{"formula": "BeSiAsP", "sg": "Cc", "case": "temperature: 300", "xc": "Boltzmann equation in the hybrid HSE06", "mean lattice thermal conductivity at 300 K by the Boltzmann equation in HSE06 [W/(m K)]": 84.31, "lattice thermal conductivity in its worst direction at 300 K by the Boltzmann equation in HSE06 [W/(m K)]": 81.63, "ratio of the best direction's lattice thermal conductivity to the worst's at 300 K by the Boltzmann equation in HSE06": 1.08, "mean width of the phonons, as a share of their frequency, at 300 K by the Boltzmann equation in HSE06 [%]": 0.20, "share of the lattice thermal conductivity that is tunnelling between modes at 300 K by the Boltzmann equation in HSE06 [%]": 0.00}
{"formula": "Ta2Nb5Mo4", "sg": "C2/m", "xc": "r²SCAN, with independent particles", "film's extinction coefficient k at 193 nm": 3.05, "film's refractive index n at 193 nm": 1.00, "thickness for an optical density of 3 at 193 nm [nm]": 36}
{"formula": "YCu4In", "sg": "F-43m", "xc": "r2SCAN meta-GGA", "density [g/cm³]": 8.20, "energy above competing phases [meV/atom]": -28, "states at Fermi level [per eV per atom]": 0.04}
{"formula": "rubidium rhodizonate (201)", "sg": "C2/m", "xc": "r²SCAN+rVV10", "ionization potential [eV]": 5.00}
{"formula": "SmZnAsO", "sg": "P4/nmm", "xc": "r2SCAN meta-GGA", "volume [Å³/atom]": 17.9}
{"formula": "Zn3MoN4", "sg": "Pmn2_1", "xc": "HSE06 hybrid DFT", "complexity factor of the holes in HSE06": 0.9, "hole mass in HSE06, in the lightest direction [mₑ]": 1.22, "hole mass in HSE06, in the heaviest direction [mₑ]": 1.59, "least vertical distance from the holes' band to the next, near its edge, in HSE06 [eV]": 0.41, "assured complexity factor of the holes in HSE06": 0.9, "assured density-of-states mass of the holes in HSE06 [mₑ]": 1.35}
{"formula": "Ta2B", "sg": "I4/mcm", "case": "(101) surface", "xc": "r2SCAN meta-GGA", "work function [eV]": 3.56}
{"formula": "Ni3Bi2Se2", "sg": "C2/m", "xc": "r²SCAN+rVV10, for the best-conducting or the mean polarisation", "remark": "above a zero of ε1 at 1.55 eV that is too damped to count", "energy of the lowest plasmon for the best-conducting or the mean polarisation [eV]": 18.58}
{"formula": "tetragonal SrHfO3", "sg": "I4/mcm", "xc": "r²SCAN with the gap of HSE06, with independent particles", "highest principal refractive index at 450 nm": 2.02}
{"formula": "LiMnFeO4", "sg": "Imma", "xc": "r2SCAN meta-GGA", "formation energy [eV/atom]": -1.98}
{"formula": "Cu2GaAlTe2S2", "sg": "C2", "xc": "Boltzmann equation in r²SCAN", "share of the lattice thermal conductivity that is tunnelling between modes at 300 K by the Boltzmann equation in r2SCAN [%]": 1.99, "ratio of the best direction's lattice thermal conductivity to the worst's at 300 K by the Boltzmann equation in r2SCAN": 1.09, "lattice thermal conductivity in its worst direction at 300 K by the Boltzmann equation in r2SCAN [W/(m K)]": 4.90, "mean width of the phonons, as a share of their frequency, at 300 K by the Boltzmann equation in r2SCAN [%]": 3.53, "mean lattice thermal conductivity at 300 K by the Boltzmann equation in r2SCAN [W/(m K)]": 5.07}
{"formula": "Hf3Zn5", "sg": "Cmmm", "xc": "r²SCAN+rVV10", "spin polarisation of the current, negative for the minority spin [%]": 0.00, "root-mean-square Fermi velocity [10⁵ m/s]": 4.56, "lowest plasma frequency of any direction [eV]": 3.26, "resistivity times mean free path [10⁻¹⁶ Ω m²]": 18.0, "resistivity times mean free path, along the best axis [10⁻¹⁶ Ω m²]": 15.2, "resistivity times mean free path, along the worst axis [10⁻¹⁶ Ω m²]": 22.1}
{"formula": "magnesium plumbide", "sg": "P-62m", "xc": "r2SCAN meta-GGA", "volume [Å³/atom]": 24.6, "lab value": "Mg2Pb (Fm-3m): volume 26.62 Å³/atom (diffraction)"}
{"formula": "ZnGa10O16", "sg": "R3m", "xc": "r2SCAN meta-GGA", "computed band gap [eV]": 2.88}
{"formula": "TcIn", "sg": "I4/mmm", "xc": "r²SCAN+rVV10", "magnetic moment [μB/atom]": 0.00}
{"formula": "Cs3Ta(O2)4", "sg": "I-42m", "xc": "Boltzmann equation in r²SCAN", "share of the lattice thermal conductivity that is tunnelling between modes at 300 K by the Boltzmann equation in r2SCAN [%]": 28.36, "ratio of the best direction's lattice thermal conductivity to the worst's at 300 K by the Boltzmann equation in r2SCAN": 1.02, "lattice thermal conductivity in its worst direction at 300 K by the Boltzmann equation in r2SCAN [W/(m K)]": 0.72, "mean width of the phonons, as a share of their frequency, at 300 K by the Boltzmann equation in r2SCAN [%]": 7.38, "mean lattice thermal conductivity at 300 K by the Boltzmann equation in r2SCAN [W/(m K)]": 0.72, "mean lattice thermal conductivity in r2SCAN at 300 K in grains of 20 nm [W/(m K)]": 0.55}
{"formula": "Fe7Ni", "sg": "Im-3m", "xc": "r²SCAN, from the optical spectrum", "plasma energy of the free electrons [eV]": 5.89}
{"formula": "ScMg2Cu", "sg": "I4/mmm", "xc": "r2SCAN meta-GGA", "volume [Å³/atom]": 19.5}
{"formula": "Ca3PbSe4", "sg": "Pm-3m", "xc": "r²SCAN+rVV10", "density [g/cm³]": 4.99, "energy above competing phases [meV/atom]": 13, "cohesive energy [eV/atom]": 4.48}
{"formula": "ScPtCu2", "sg": "I4/mmm", "case": "spin-orbit: if heavy", "xc": "the Boltzmann equation for a metal (r²SCAN, scaled by Ziman's formula, with PBEsol's spin-orbit correction)", "phonon-limited resistivity at 77 K by Ziman's formula in r2SCAN, with any correction for spin-orbit coupling [μΩ cm]": 1.81}
{"formula": "La2HfO5", "sg": "Pnma", "xc": "r2SCAN meta-GGA", "lattice thermal conductivity along a at 300 K by the Boltzmann equation in r2SCAN [W/(m K)]": 1.41, "lattice thermal conductivity along b at 300 K by the Boltzmann equation in r2SCAN [W/(m K)]": 2.22, "lattice thermal conductivity along c at 300 K by the Boltzmann equation in r2SCAN [W/(m K)]": 1.75, "free path beyond which half of the heat is carried at 300 K by the Boltzmann equation in r2SCAN [nm]": 11.4, "mean lattice thermal conductivity with one isotope of each element at 300 K by the Boltzmann equation in r2SCAN [W/(m K)]": 1.80, "share of the heat-carrying phonons' scattering that is by four-phonon collisions at 300 K by the Boltzmann equation in r2SCAN [%]": 17.7}
{"formula": "TaRhGa", "sg": "P-62m", "xc": "r²SCAN+rVV10", "shear modulus [GPa]": 98, "Young's modulus [GPa]": 258}
{"formula": "Ni3RhZn4", "sg": "Pmmm", "xc": "isotropic Eliashberg theory in r²SCAN", "superconducting temperature by isotropic Eliashberg theory in r2SCAN, with any correction for spin-orbit coupling [K]": 0.0}
{"formula": "CaSnO3", "sg": "R-3", "xc": "r²SCAN with independent particles and HSE06's gap, at long wavelengths", "long-wave birefringence by independent particles": 0.038, "long-wave refractive index by independent particles": 1.84}
{"formula": "ScRhGe", "sg": "Pnma", "case": "(201) surface", "xc": "r2SCAN meta-GGA", "surface energy [J/m2]": 1.70}
{"formula": "Ho7S8", "sg": "Fm-3m", "xc": "anisotropic Eliashberg theory in r²SCAN", "superconducting temperature by anisotropic Eliashberg theory in r2SCAN [K]": 0.4}
{"formula": "TiVO4", "sg": "C222_1", "xc": "PBE0", "magnetic moment [μB/atom]": 0.17}
{"formula": "Rh2InGe", "sg": "P21/c", "xc": "r²SCAN+rVV10", "volume [Å³/atom]": 16.8}
{"formula": "Ni7PtSi8", "sg": "P-1", "xc": "r2SCAN meta-GGA", "width of the hyperbolic range of photon energy [eV]": 0.00, "chroma C*": 4, "lightness L*": 75.8, "redness a*": -3, "yellowness b*": 3, "least plasma energy over polarisations [eV]": 4.04}
{"formula": "Cu3TaTeSe2S", "sg": "Cm", "xc": "r²SCAN+rVV10", "magnetic moment [μB/atom]": 0.00}
{"formula": "Rb2PuSe3", "sg": "C2/m", "xc": "HSE06 hybrid DFT", "computed least direct gap [eV]": 1.32}
{"formula": "Mg3Ag2", "sg": "I4/mmm", "xc": "r²SCAN+rVV10", "density [g/cm³]": 5.15, "energy above competing phases [meV/atom]": 6, "cohesive energy [eV/atom]": 2.52, "states at Fermi level [per eV per atom]": 0.26}